[r2SCAN] NiRhGe2 (Pmn21): density = 8.88 g/cm³, energy above competing phases = -2 meV/atom, cohesive energy = 4.87 eV/atom, states at Fermi level = 0.30 per eV per atom
[r2SCAN] Hf3Pb2CN (P21/m): bulk modulus = 66 GPa
[HSE06] RhVO4 (I41md): formation energy = -1.70 eV per atom
[r2SCAN+rVV10] sodium tetrasilicate (P-1) (remark: with most of the surface rearranged): elongation of the equilibrium shape = 1.26, flatness of the equilibrium shape = 2.27, share of the equilibrium shape on its main form of face = 35 %, mean surface energy of the equilibrium shape = 0.72 J/m², formation energy of a 5 nm particle = -2.742 eV per atom
[r2SCAN] Rb2SrV2O6 (I4/mmm): bulk modulus = 74 GPa
[r2SCAN] (100) MgCdS2 surface (Pna21): surface energy = 0.53 J/m²
[r2SCAN] (110) Pd5B2 surface (C2/c): surface energy = 1.71 J/m²
[r2SCAN] Dion–Jacobson layered perovskite CsSr2Nb3O10: volume = 15.0 Å³ per atom [experiment: volume = 14.71 Å³/atom (diffraction)]
[HSE06+D3] Bi4Hf3S12 (C2/m): theoretical band gap = 1.56 eV
[r2SCAN+U+rVV10] black dioptase (CuSiO3) (R-3): formation energy = -2.12 eV per atom
[r2SCAN] Ni6OsZn (Fm-3m), (100) surface: surface energy = 2.50 J/m²
[r2SCAN] Bi24O37 (P1): density = 8.91 g/cm³, energy above competing phases = 17 meV/atom
[r2SCAN+rVV10] Cd2SiS4 (I-4): bulk modulus = 42 GPa
[HSE06] KLaVO4 (P4/nmm): theoretical least direct gap = 3.12 eV
[r2SCAN] calcium magnesium carbonate (Pnnm): net magnetic moment = 0.00 μB per atom
[r2SCAN] (001) In33Bi31O surface (Pm) (remark: on the second side of (001), O next to In, H to O): barrier to splitting gaseous H2O in r2SCAN = 0.46 eV, barrier to splitting adsorbed H2O in r2SCAN = 0.64 eV, transition-state energy for splitting H2O in r2SCAN = 0.46 eV, energy of H2O's fragments side by side in r2SCAN = 0.40 eV